First-principles data

compound; symmetry; case; observed; method; remark; result
AsO4P; Pnma; biaxially strained by -1% in the (100) plane; unstrained AsO4P (Pnma): volume = 12.71 Å³/atom (diffraction); r2SCAN+D3(BJ); -; average volume per atom 12.3 A^3/atom
SiGe; Pmma; -; -; SCAN; -; minimum optical phonon frequency ω_min at the Γ point (imaginary modes negative) 116.1 cm-1
Rb2KVF6; Fm-3m; -; -; DFT-PBEsol; -; E_f -2.85 eV per atom
CGeSi2; R3m; biaxially strained by -1% in the (0001) plane; -; PET-OMat-S (machine-learned potential); -; average volume per atom 15.1 A^3/atom
WSeTe; -; sheet; -; DFT-PBEsol; doubtful; electron affinity χ 3.20 eV
BaCa3; Fm-3m; -; -; DFT-PBEsol; -; "polycrystalline longitudinal sound velocity 3.329 km s⁻¹; shear sound speed (polycrystalline) 1.887 km s⁻¹; Debye temperature from elastic wave velocities 176.9 K"
GaIn2N3; Cm; +2.4% [001] uniaxial strain, lateral dimensions fixed; -; DFT-PBE; -; "elastic strain energy 5.482 meV per atom; uniaxial tensile stress (negative in compression) 4.966 GPa"
S2SeZn3; P3m1; biaxially strained by -4.5% in the (0001) plane; -; DFT-PBEsol; -; strain perpendicular to the (0001) plane 3.050 %
silicon(IV) oxide; C2; -; SiO2 (quartz, P3121): band gap = 9.0 eV (approximate); HSE06@PBE; -; calculated band-gap energy 7.49 eV
hunchunite (Au2Pb); -; biaxially strained by -1% in the (001) plane; -; EAM (force field); -; "elastic strain energy 1.240 meV per atom; average in-plane stress (σxx + σyy)/2 (tensile > 0) -0.953 GPa"
Mo4SSe7; Pm; +1% [100] uniaxial strain; -; rVV10; -; calculated smallest valence-to-conduction band gap at the same k-point 1.079 eV
VSeNbO6; Ima2; -; -; DFT-r2SCAN; -; total magnetic moment per atom 0.00 Bohr magnetons per atom
Hf4N7Zr3; R-3m; -; -; DFT-r2SCAN; -; average volume per atom 11.7 A^3/atom
Mg2TiSiO6; R3; +1% uniaxial strain along [0001]; -; PBE0; -; calculated smallest valence-to-conduction band gap at the same k-point 5.945 eV
Li6NAs; P-6m2; -; -; PET-OMat-S (machine-learned potential); -; minimum optical phonon frequency ω_min at the Γ point (imaginary modes negative) -119.1 cm-1
Li2P3; C2/m; -; -; rev-vdW-DF2; doubtful: it includes the strain energy of another functional's geometry; E_f -0.34 eV per atom
CdCuSSe; P3m1; at a pressure of 4 GPa; -; DFT-PBE; -; "D(E) averaged from about 0.2 eV below to about 0.2 eV above EF 0.585 states/eV per atom; mean carrier speed at the Fermi energy 3.661 10⁵ m/s"
rock-salt ZnO; Fm-3m; -; bulk modulus = 191 GPa (powder, 300 K, X-ray P-V-T Birch-Murnaghan fit); PET-OMat-S (machine-learned potential); -; bulk modulus K 160 GPa
AlKTe2; P3m1; -; -; DFT-PBEsol; -; "D_calc 3.487 g/cm^3; mean nearest-neighbor separation 2.725 Å; a-axis lattice constant 4.404 Å; lattice parameter c 9.108 Å; average of the 4 shortest interatomic distances from the K site 3.300 Å"
MoN2W; Pmm2; biaxially strained by +1.5% in the (010) plane; -; DFT-r2SCAN; doubtful: it includes the strain energy of another functional's geometry; elastic strain energy 15.50 meV per atom
Cd4S3Se; P3m1; -; -; DFT-PBEsol; -; "C33 92.55 GPa; C44 14.41 GPa; polycrystalline Poisson's ratio ν (Hill average) 0.369; polycrystalline longitudinal sound velocity 3.994 km s⁻¹; shear sound speed (polycrystalline) 1.821 km s⁻¹; Debye temperature from elastic wave velocities 207.6 K"
zinc silicon nitride; P-6m2; -; -; SevenNet-0 (machine-learned potential); -; bulk modulus K 193 GPa
AgAuBr2; P3m1; at a pressure of 0.5 GPa; -; PBE+D3(BJ); -; "a-axis lattice constant 4.185 Å; lattice parameter c 13.63 Å; D_calc 7.465 g/cm^3; mean nearest-neighbor separation 2.749 Å; shortest Au nearest-neighbour distance 2.793 Å; first-shell Au bond distance (max.) 2.828 Å"
Cd2PtZn; P4/mmm; -1% [001] uniaxial strain; -; SevenNet-l3i5 (machine-learned potential); -; "elastic strain energy 0.471 meV per atom; uniaxial tensile stress (negative in compression) -0.854 GPa"
Si2TiZr; Pmmm; -; -; DFT-PBE; -; E_f -0.52 eV per atom
sodium bismuth disulfide; R-3m; -; -; DFT-PBE; -; average volume per atom 24.4 A^3/atom
AlGaIn2O6; R3; at the lattice parameters of ScIn2GaO6; -; DFT-PBEsol; -; calculated smallest valence-to-conduction band gap at the same k-point 1.369 eV
CuPd5Sn6; P-3m1; -; -; PET-OMat-S (machine-learned potential); -; minimum optical phonon frequency ω_min at the Γ point (imaginary modes negative) 43.99 cm-1
Al2In2S3Se; Pm; -; -; DFT-PBEsol; doubtful; me* 0.39 mₑ
Al2PSb; P-4m2; -; -; DFT-PBEsol; -; bulk modulus K 67 GPa
AgAlCd2S4; Pmn21; -; -; DFT-PBEsol; -; E_f -0.69 eV per atom
FeMnNi2; Pmmm; -2.4% [001] uniaxial strain; -; DFT-PBE; -; "a-axis lattice constant 2.616 Å; b-axis lattice constant 3.486 Å; lattice parameter c 5.141 Å; D_calc 8.079 g/cm^3; mean nearest-neighbor separation 2.525 Å; shortest Ni nearest-neighbour distance 2.520 Å"